Simulation summary

Q: What does SevenNet-l3i5 (machine-learned potential) give for CoMo3 [Immm] (remark: not the ground state; without LO-TO splitting)?
A: The highest phonon wavenumber at q = 0 (without LO–TO splitting) is 222 cm-1.

Q: What does PET-MAD-S 1.6 (machine-learned potential) give for ScLi3F2Cl4 [No. 139] (remark: without LO-TO splitting)?
A: The highest phonon wavenumber at q = 0 (without LO–TO splitting) is 849 cm-1.

Task: estimate the PET-OMAD-S (machine-learned potential) result for Zr2Au2Cs2PN3 [No. 42] (remark: without LO-TO splitting).
Answer: highest phonon wavenumber at q = 0 (without LO–TO splitting) 739 cm-1

Task: estimate the PBE result for ordered AlAs0.5P0.5 [No. 115] (uniaxial [110] strain of -1%) (remark: without LO-TO splitting).
Answer: highest phonon wavenumber at q = 0 (without LO–TO splitting) 405 cm-1

Task: estimate the PBEsol result for NbMoRuCo [Pmmm] (remark: without LO-TO splitting).
Answer: highest phonon wavenumber at q = 0 (without LO–TO splitting) 267 cm-1

Task: estimate the r2SCAN result for Pd2CaAs2 [No. 139] (-4.5% biaxial strain in (001), no Poisson relaxation) (remark: without LO-TO splitting).
Answer: highest phonon wavenumber at q = 0 (without LO–TO splitting) 298 cm-1

Task: estimate the PET-OMat-S (machine-learned potential) result for MnBaS3 [No. 194] (remark: without LO-TO splitting).
Answer: highest phonon wavenumber at q = 0 (without LO–TO splitting) 343 cm-1

Q: What does PBE+D3 give for SnSSe [No. 10] (remark: without LO-TO splitting)?
A: The highest phonon wavenumber at q = 0 (without LO–TO splitting) is 298 cm-1.

Q: What does PET-MAD-S 1.6 (machine-learned potential) give for GaAl2P3 [P3m1] (remark: without LO-TO splitting)?
A: The highest phonon wavenumber at q = 0 (without LO–TO splitting) is 448 cm-1.

Q: What does LDA give for tellurium-I (P = 1 GPa) (remark: without LO-TO splitting)?
A: The highest phonon wavenumber at q = 0 (without LO–TO splitting) is 125 cm-1.
Experiment gives Te (P3121) at ambient pressure a highest zone-centre phonon of 141.2 cm⁻¹ (powder, Raman).

Q: What does PBE give for CeB6 (cerium hexaboride) [No. 221] (remark: without LO-TO splitting)?
A: The highest phonon wavenumber at q = 0 (without LO–TO splitting) is 1298 cm-1.
Experimentally, it has a highest zone-centre phonon of 1271 cm⁻¹ (single crystal, 300 K, Raman scattering).

Q: What does LDA give for ordered Hg0.5Zn0.5S [No. 160] (under biaxial strain of +1% in the (0001) plane) (remark: without LO-TO splitting)?
A: The highest phonon wavenumber at q = 0 (without LO–TO splitting) is 337 cm-1.

Task: estimate the SevenNet-l3i5 (machine-learned potential) result for Ga2Fe3Cr3 [No. 38] (remark: doubtful: it relaxed to a cell whose proportions differ from the given one's by over 8%; without LO-TO splitting).
Answer: highest phonon wavenumber at q = 0 (without LO–TO splitting) 296 cm-1

Q: What does CHGNet 0.3.0 (machine-learned potential) give for CoCO3 (cobaltous carbonate) [No. 167] (uniaxial [0001] strain of +1.5%) (remark: without LO-TO splitting)?
A: The highest phonon wavenumber at q = 0 (without LO–TO splitting) is 1094 cm-1.

Q: What does rigid-ion Morse (force field) give for antifluorite dilithium oxide (under biaxial strain of +1% in the (111) plane) (remark: without LO-TO splitting)?
A: The highest phonon wavenumber at q = 0 (without LO–TO splitting) is 559 cm-1.
In experiments on unstrained Li2O (antifluorite, Fm-3m), the highest zone-centre phonon is 520 cm⁻¹ (powder, Raman spectroscopy).

Task: estimate the MACE-MPA-0 (machine-learned potential) result for Ni7Ru [Fm-3m] (remark: without LO-TO splitting).
Answer: highest phonon wavenumber at q = 0 (without LO–TO splitting) 256 cm-1

Q: What does PET-OMAD-S (machine-learned potential) give for TeSMo2O12 [No. 107] (remark: without LO-TO splitting)?
A: The highest phonon wavenumber at q = 0 (without LO–TO splitting) is 1193 cm-1.

Q: What does PBE give for cristobalite-type boron orthophosphate [No. 82] (remark: without LO-TO splitting)?
A: The highest phonon wavenumber at q = 0 (without LO–TO splitting) is 1090 cm-1.

Q: What does PBE give for cubic perovskite rubidium magnesium trifluoride (remark: without LO-TO splitting)?
A: The highest phonon wavenumber at q = 0 (without LO–TO splitting) is 363 cm-1.

Q: What does MACE-MPA-0 (machine-learned potential) give for KLaHf2O6 [Amm2] (remark: without LO-TO splitting)?
A: The highest phonon wavenumber at q = 0 (without LO–TO splitting) is 763 cm-1.

Task: estimate the PBEsol result for Ge5Si3 [P3m1] (remark: without LO-TO splitting).
Answer: highest phonon wavenumber at q = 0 (without LO–TO splitting) 473 cm-1

Task: estimate the PBE+D3(BJ) result for Mo2SSe2Te [P3m1] (remark: without LO-TO splitting).
Answer: highest phonon wavenumber at q = 0 (without LO–TO splitting) 424 cm-1

Q: What does PET-OMat-S (machine-learned potential) give for AuLiTe [No. 63] (remark: doubtful; without LO-TO splitting)?
A: The highest phonon wavenumber at q = 0 (without LO–TO splitting) is 199 cm-1.

Task: estimate the PBE result for rocksalt calcium monotelluride (P = 0.5 GPa) (remark: without LO-TO splitting).
Answer: highest phonon wavenumber at q = 0 (without LO–TO splitting) 155 cm-1

Q: What does SevenNet-0 (machine-learned potential) give for MgGeZn2O4 [No. 111] (remark: without LO-TO splitting)?
A: The highest phonon wavenumber at q = 0 (without LO–TO splitting) is 473 cm-1.

Task: estimate the PBE result for chalcopyrite silver aluminum diselenide (remark: without LO-TO splitting).
Answer: highest phonon wavenumber at q = 0 (without LO–TO splitting) 343 cm-1

Q: What does PET-OMat-S (machine-learned potential) give for a two-dimensional crystal of InSe (indium(II) selenide) (remark: without LO-TO splitting)?
A: The highest phonon wavenumber at q = 0 (without LO–TO splitting) is 214 cm-1.

Task: estimate the PBEsol result for LaYO3 (lanthanum yttriate) [No. 167] (remark: without LO-TO splitting).
Answer: highest phonon wavenumber at q = 0 (without LO–TO splitting) 630 cm-1

Q: What does GFN1-xTB (tight binding) give for Ga2In2P3Sb [No. 156] (remark: without LO-TO splitting)?
A: The highest phonon wavenumber at q = 0 (without LO–TO splitting) is 361 cm-1.

Task: estimate the AM05 result for WC-type tantalum(III) nitride (remark: without LO-TO splitting).
Answer: highest phonon wavenumber at q = 0 (without LO–TO splitting) 552 cm-1

Task: estimate the PET-OMat-S (machine-learned potential) result for In3PSb2 [No. 156] (remark: without LO-TO splitting).
Answer: highest phonon wavenumber at q = 0 (without LO–TO splitting) 278 cm-1

Q: What does PET-MAD-S 1.6 (machine-learned potential) give for Ti2CN [No. 164] (cell parameters taken from Zr2CN) (remark: without LO-TO splitting)?
A: The highest phonon wavenumber at q = 0 (without LO–TO splitting) is 532 cm-1.